Calculated properties

SrCaPd2Ga4Si2 in C2 by HSEsol → volume 18.3 Å³/atom
vanadium carbide in P63/mmc, No. 194, wurtzite starting geometry by MS1 → volume 10.6 Å³/atom [experimental value: VC (Fm-3m): volume 9.14 Å³/atom (diffraction)]
uranium arsenide in Pm-3m, No. 221 by r²SCAN → volume 22.1 Å³/atom [experimental value: UAs (Fm-3m): volume 23.96 Å³/atom (diffraction)]
Ag2Au3In in C2, No. 5 by SevenNet-0 (machine-learned potential) → volume 18.7 Å³/atom